Simulation summary

Task: estimate the r2SCANh result for Cu4Al4(SO4)7(SeO4) [Cm, monoclinic].
Answer: calculated energy gap including spin-orbit interaction 3.43 eV, density 3.24 g/cc and energy relative to competing phases 81 meV atom⁻¹

Q: What does an optimally tuned hybrid with spin-orbit coupling give for Zn3P2S8 [C2, monoclinic]?
A: The calculated electronic band gap is 2.84 eV.
Measurements on Zn3P2S8 (P-4n2) find a band gap of 3.12 eV (optical).

Q: What does r2SCAN+rVV10 give for Ba3Co(CN)3 [P63/m, hexagonal]?
A: The cell volume per atom is 20.3 A^3/atom.

Task: estimate the the study of a defect (r2SCAN, against HSE06's band edges) result for palladium replacing gallium (Pd_Ga) in CaGa2O4 [P21/c, monoclinic].
Answer: defect formation energy for a midgap Fermi level, minimized over the allowed atomic chemical potentials 1.97 eV

Q: What does r²SCAN give for Fe8Co(210) surface [I4/mmm, tetragonal]?
A: The E_vac − EF is 4.24 eV.

Q: What does HSE give for Ag2CdGeTe2Se2 [C2]?
A: The calculated Eg^dir is 0.96 eV.

Task: estimate the r²SCAN result for Ca2Pt7InP3 [I-4m2, tetragonal].
Answer: bulk elastic modulus 163 GPa

Q: What does r²SCAN give for Ba7Sr8MnO16 [C2/m, monoclinic]?
A: The density is 5.50 g/cc, the energy relative to competing phases is 83 meV atom⁻¹ and the cohesive energy per atom is 5.16 eV per atom.